| Compound | Symmetry | System | Theory | Remark | Result | lab value |
|---|---|---|---|---|---|---|
| BaSiN2 | I-42d | - | HSE12 | - | conduction-band effective mass 0.74 mₑ | - |
| TlSe-type InGaTe2 | I4/mcm | +3% uniaxial strain along [100] | TM | - | volume 28.7 Å³/atom | - |
| fergusonite LuNbO4 | - | (001)-plane biaxial strain: +4.5%, cell clamped out of plane | MACE-MPA-0 (machine-learned potential) | - | strain energy per atom 40.85 meV atom⁻¹; mean in-plane stress σ∥ (positive = tensile) 10.42 GPa | - |
| tellurite (TeO2) | - | at 2 GPa | rev-vdW-DF2 | - | calculated minimum vertical band gap 2.014 eV | TeO2 (Pbca) at ambient pressure: optical gap 3.7 eV (optical absorption) |
| Ta3Mo5 | Imm2 | at 4 GPa | r²SCAN+rVV10 | - | volume 16.0 Å³/atom | - |
| Zn3CdGa2N2O4 | P1 | under uniaxial strain of +0.75% in the [100] direction | r²SCAN | - | volume 12.4 Å³/atom | - |
| Mn2Co4AlGe | P4/mmm | under uniaxial strain of +3% in the [001] direction | r²SCAN | - | lattice parameter along the a axis 3.972 Å; lattice constant c 5.845 Å; crystal density 8.017 g/cm³; average nearest-neighbor distance ⟨dNN⟩ 2.462 Å; smallest first-neighbour distance of germanium 2.458 Å; largest Ge–ligand distance in the first coordination shell 2.458 Å | - |
| PdV2S6 | C2/m | - | optPBE-vdW | doubtful: it includes the strain energy of another functional's geometry | E_f -0.73 eV/atom | - |
| AuCo4NiSn2 | Amm2 | - | SevenNet-0 (machine-learned potential) | - | volume 14.3 Å³/atom | - |
| Ba3CaGe2O8 | P-3m1 | - | GGA-PBEsol | - | elastic stiffness constant C33 198.2 GPa; elastic stiffness constant C44 38.72 GPa; Poisson's ratio νH in the Hill approximation 0.274; polycrystalline longitudinal elastic wave velocity vl 5.108 km/s; speed of sound (shear waves, polycrystal) 2.849 km/s; Debye temperature derived from elastic moduli 374.6 K | - |
| C6N4 | P21/c | at 4 GPa | rev-vdW-DF2 | - | calculated minimum vertical band gap 1.624 eV | - |
| Ga6As3P2Sb | Cm | under uniaxial strain of +1% in the [001] direction | GGA-PBEsol | doubtful: the gap is so narrow that the bands may be crossed or inverted | calculated minimum vertical band gap 0.335 eV | - |
| ordered Sn0.5Ge0.5O | Pc | - | rev-vdW-DF2 | - | median energy of optical transitions 4.662 eV | - |
| C7H5As | Pc | - | rVV10 | - | calculated electronic band gap 2.03 eV | - |
| Co21NiPt2 | Immm | - | GGA-PBEsol | - | net spin moment 1.48 μB/atom | - |
| VTi5C6 | C2/m | - | r²SCAN | - | crystal density 5.048 g/cm³; average nearest-neighbor distance ⟨dNN⟩ 2.132 Å; lattice parameter along the a axis 5.267 Å; length of lattice vector b 9.119 Å; lattice constant c 5.265 Å; β angle of the conventional unit cell 109.5 ° | - |